Computed values

r2SCAN+rVV10 predicts that B1 AlSb has a volume of 23 Å³/atom. Experiment gives AlSb (F-43m) a volume of 28.86 Å³/atom (diffraction).
DFT-r2SCAN predicts that Li<sub>2</sub>Nd<sub>3</sub>In<sub>4</sub> [C2/m] has a shear modulus of 35 GPa and a Young's modulus of 86 GPa.